Calculated properties

Crystal & Symmetry & Case & Theory & Remark & Result & measured \\
\hline
Ge2Sc2Te5 & P-3m1 & Sn atom occupying a Sc lattice site (SnSc), site fraction 1/8 & optB86b-vdW & - & calculated largest gap near E_F 0.761 eV; calculated E_LUMO − E_HOMO 0.000 eV & - \\
Na2Li4InSb & R-3m & (10-10) slab, thickness t = 4.2 Å & DFT (PBE) & - & calculated electronic band gap 0.00 eV & - \\
alpha-tin & Fd-3m & - & DFT (PBE) & - & average DOS within approximately ±0.4 eV of the Fermi level 0.106 states/eV per atom; VRH shear modulus G 20.45 GPa; Hill-averaged Young's modulus 51.54 GPa; C11 55.09 GPa; C12 26.25 GPa; C44 25.84 GPa & C11 = 69 GPa (gray tin, 300 K), C12 = 29.3 GPa (inelastic neutron scattering), C44 = 36.2 GPa (gray tin); Sn (I41/amd): Young's modulus = 44.3 GPa (tensile); Sn (β, I41/amd): shear modulus = 18.4 GPa (293 K) \\
ordered Al0.4Ga0.6As & Cm & - & DFT (PBE) & - & a 7.048 Å; b-axis lattice constant 4.071 Å; cell length c 16.76 Å & - \\
CdZnSeTe & R3m & (11-20) slab, thickness t = 8.6 Å & Stillinger-Weber (force field) & - & surface energy 0.75 J/m² & - \\
ordered CdS0.5Se0.5 & P4/mmm & (110) slab, thickness t = 8.3 Å & DFT (PBEsol) & - & average nearest-neighbor distance 2.696 Å; film thickness (nucleus to nucleus) 5.800 Å; shortest interatomic distance 2.592 Å & - \\
Ge2SiN4 & Pm & neutral N vacancy (VN) (site 8 of 8), 28-atom supercell, elemental reference states & r²SCAN+D3(BJ) & doubtful: it includes the strain energy of another functional's geometry & E_form 2.81 eV & - \\
2H-silicon carbide & P63mc & neutral Si vacancy (VSi), 36-atom simulation cell, Si-rich chemical potentials & SCAN & doubtful: it includes the strain energy of another functional's geometry & E_form 7.65 eV & - \\
HfPtGe2 & Pmn21 & (100) surface, 7.7 Å film & DFT (PBEsol) & - & WF 4.28 eV & - \\
PdAuSn8 & C222 & - & PET-OMAD-S (machine-learned potential) & - & bulk modulus 61 GPa & - \\
ordered Sn0.125Si0.375Ge0.5 & P3m1 & As atom occupying a Ge lattice site (AsGe) (site 2 of 4), site fraction 1/16 & DFT-LDA & - & a 3.972 Å; cell length c 13.13 Å; mean distance between the dopant and its 4 nearest neighbours 2.560 Å; relative change in volume per atom 0.167 % & - \\
In2Ga4PSb5 & Pm & Mg atom occupying an In lattice site (MgIn) (next to 4 Sb), site fraction 1/4 & DFT (PBE) & - & a 7.622 Å; b-axis lattice constant 4.350 Å; cell length c 10.92 Å; mean distance between the dopant and its 4 nearest neighbours 2.755 Å; relative change in volume per atom -0.930 % & - \\
ordered Mg0.5Zn0.5O & Pmmm & Li atom occupying a Mg lattice site (LiMg) (site 1 of 2), site fraction 1/12 & PET-OMat-S (machine-learned potential) & - & substitutional energy 1.71 eV & - \\
Zr2GaSb & Amm2 & - & PET-OMAD-S (machine-learned potential) & - & E_form -0.67 eV per atom & - \\
CdI2-type magnesium iodide & P-3m1 & sheet, 2L & r²SCAN+D3(BJ) & - & E_vac − E_VBM 6.65 eV & - \\
SnGe4Si7 & P1 & neutral Sn-on-Si antisite (site 1 of 7), 24-atom cell, from the pure elements & PET-OMAD-S (machine-learned potential) & - & E_form 0.45 eV & - \\